Calculated properties

With PBE, we obtain for Pd$_{3}$Ni$_{5}$ (space group I4/mmm) (+1% equibiaxial strain in (001)) a volume of 12.8 Å³/atom.

Calculations on VTaC$_{2}$ (space group R$\bar{3}$m) with PBE yield a volume of 10.2 Å³/atom.

As measured, unstrained Si3N4 (P63/m) has a volume of 10.39 Å³/atom (150 K, diffraction). With PBE, we obtain for β-Si3N4 (space group P63/m) (-0.75% biaxial strain in the (0001) plane) a volume of 10.5 Å³/atom.

With PBEsol, we obtain for InGaBi$_{2}$S$_{6}$ (space group P$\bar{6}$m2) a volume of 24.3 Å³/atom.

Calculations on InScN2 (space group I-42d) with PBEsol yield a volume of 14.8 Å³/atom.

With PBE, we obtain for AlGaSb$_{2}$ (space group R3m) a volume of 30.1 Å³/atom.

With MACE-MPA-0 (machine-learned potential), we obtain for Zr$_{2}$Hf$_{2}$C$_{3}$N (space group R3m) (uniaxial [0001] strain of +2%) a volume of 12.8 Å³/atom.

With PET-OMat-S (machine-learned potential), we obtain for ordered GaTe₀.₂₅Se₀.₂₅S₀.₅ (space group Pm) a volume of 27.1 Å³/atom.

Measurements on ZrAl3 (I4/mmm) at ambient pressure find a volume of 17.26 Å³/atom (diffraction). Calculations on tetragonal zirconium trialuminide (under 5 GPa pressure) with r2SCAN yield a volume of 16.5 Å³/atom.

As measured, LiMnO2 (Pmmn) has a volume of 9.24 Å³/atom (diffraction). Calculations on LiMnO$_{2}$ (lithium manganese dioxide) (space group Fddd) with PBEsol yield a volume of 9.0 Å³/atom.

Calculations on GaInP$_{2}$ (space group Pmn2$_{1}$) with GFN1-xTB (tight binding) yield a volume of 24.0 Å³/atom.

Measurements on Au (Fm-3m) find a volume of 16.88 Å³/atom (293 K, diffraction). Calculations on Au (space group Fm-3m) with PBEsol yield a volume of 17.0 Å³/atom.